Calculated properties

With DFT-r2SCAN, we obtain for Ga2SrO4 (Pnma) a volume of 11 Å³/atom. Measurements on Ga2SrO4 (P21/c) find a volume of 14.42 Å³/atom (diffraction).
With HSE06+D3, we obtain for AsOFCl2 (P21/c) (pressurized to 1 GPa) a volume of 22 Å³/atom.
Calculations on Mg2Zn3S2O3 (P1) with DFT-HSE06 (remark: doubtful) yield a hole mass (harmonic mean over directions) of 0.925 m_e.
Calculations on C10H14O4Pt (P-1) (ε_biax = +0.5% in the (001) plane) with r²SCAN+rVV10 (remark: doubtful) yield an electron effective mass of 2.61 m_e.
Calculations on Co7LuCa2P3 (I-4m2) with DFT-PBEsol yield a lowest optical phonon at the zone centre (negative if imaginary) of 44.46 cm⁻¹.
Calculations on SrCF (C2/m) with SCAN+rVV10 yield a computed smallest direct gap of 4.102 eV.
Calculations on Pb4ZnSSe4 (I4/m) with DFT-PBEsol yield a volume of 26 Å³/atom.
With DFT (LDA), we obtain for Pb3FeMn2 (Cmmm) a formation energy of 0.4 eV/atom.
With DFT-PBEsol, we obtain for AlGaIn4As6 (Cm) (ε_biax = +0.8% in the (001) plane) a volume of 27 Å³/atom.
Calculations on ZnAl2Se2S2 (P-4) with DFT-HSE06 yield a computed band gap of 3.6 eV.
Calculations on IrCo7 (P4/mmm) with DFT-r2SCAN (remark: doubtful: it relaxed to a cell whose proportions differ from the given one's by over 8%) yield a density of states within about 0.2 eV of the Fermi level of 0.905 states/eV per atom, a spin polarisation near the Fermi level of -71.08 % and a largest spin moment on one atom of 2.029 μB.
Calculations on Al4Ru5Ti3 (Pmm2) with DFT-PBEsol yield a density of states within about 0.4 eV of the Fermi level of 0.492 states/eV per atom.
Calculations on tetragonal tungsten bronze Nb5LaK2O15 (P4/mbm) (biaxially strained by -3.6% in the (001) plane, cell otherwise fixed) with AM05 yield a computed smallest direct gap of 2.134 eV.
With PET-OMat-S (machine-learned potential), we obtain for NbTaZn4O9 (P3c1) a shear modulus (Hill average) of 49.17 GPa, a Young's modulus (Hill average) of 132.7 GPa, an elastic constant C11 of 249.1 GPa, an elastic constant C12 of 136.3 GPa, an elastic constant C13 of 80.59 GPa and an elastic constant C33 of 239.2 GPa.
With r²SCAN+D3(BJ), we obtain for C2H8N4O3 (P21/c) (pressurized to 2 GPa) a hole mass (harmonic mean over directions) of 3.152 m_e.
With DFT-PBEsol, we obtain for In2TaNbO8 (P2) a volume of 12 Å³/atom.
Calculations on BaKI2Br (Pmmm) (at 1.5 GPa, starting from Pmmm) with DFT-r2SCAN yield a volume of 47 Å³/atom.
With DFT-PBEsol, we obtain for Hf2VB6 (P6/mmm) a density of states within about 0.2 eV of the Fermi level of 0.341 states/eV per atom, a shear modulus (Hill average) of 229.8 GPa, a Young's modulus (Hill average) of 536.3 GPa, an elastic constant C11 of 611.2 GPa, an elastic constant C12 of 84.47 GPa and an elastic constant C13 of 152.1 GPa.
Calculations on TiOF2 (C2/c) with PBEsol+DMFT yield a largest lasting moment of a d shell in the paramagnet of 0.000 μB and a largest instantaneous moment of a d shell of 1.092 μB.
Calculations on ordered MnSe0.5Te0.5 (Cm) with MGGAC yield an electron effective mass of 0.84 m_e.
Calculations on HgBr (I4/mmm) with r²SCAN+rVV10 yield a volume of 30 Å³/atom. Experiment gives it a volume of 30.00 Å³/atom (diffraction).
Calculations on ZnCu2SiS2Se2 (Fmm2) with MACE-MPA-0 (machine-learned potential) yield a shear modulus (Hill average) of 26.47 GPa, a Young's modulus (Hill average) of 70.33 GPa, a Poisson's ratio (Hill average) of 0.328, a longitudinal speed of sound in a polycrystal of 4.764 km/s, a transverse speed of sound in a polycrystal of 2.408 km/s and an elastic Debye temperature of 295.5 K.
Calculations on Ni2CoAl3 (P3m1) with MACE-MPA-0 (machine-learned potential) yield a bulk modulus of 136 GPa.
With DFT (LDA), we obtain for SnP (P-3m1) a volume of 23 Å³/atom.
With AM05, we obtain for ordered GeS0.5Se0.5 (P4/mmm) a volume of 20 Å³/atom.
Calculations on AgCuAlInTe4 (I-4) with DFT-HSE06 yield a computed band gap of 1.0 eV.
With MS0, we obtain for Be3Cd2Se5 (I-4m2) a hole mass (harmonic mean over directions) of 0.389 m_e.
Calculations on PbSi4C4Sn (Cm) with PET-MAD-S 1.6 (machine-learned potential) yield a lowest optical phonon at the zone centre (negative if imaginary) of 54.69 cm⁻¹.
With SG4, we obtain for SrSn3Ti4O12 (Amm2) (remark: doubtful) a hole mass (harmonic mean over directions) of 0.825 m_e.
With DFT-r2SCAN, we obtain for WNiO4 (P2/c) (ε_biax = +2% in the (010) plane) a largest spin moment on one atom of 1.674 μB, a median energy of the optical transitions of 5.706 eV, an energy relative to the unstrained cell of 7.164 meV/atom and a mean in-plane stress, positive in tension of 5.566 GPa. In the lab, WNiO4 (P2/c) shows an ordered moment of 2.25 μB (for Ni, by neutron diffraction, on a single crystal).
With DFT-r2SCAN, we obtain for NiCo4 (Immm) (ε_biax = +1.6% in the (100) plane) a computed band gap of 0.0 eV.
Calculations on Mn2CaO5 (Pmmn) (+2% axial strain in the [001] direction) with AM05 yield a computed smallest direct gap of 0.420 eV.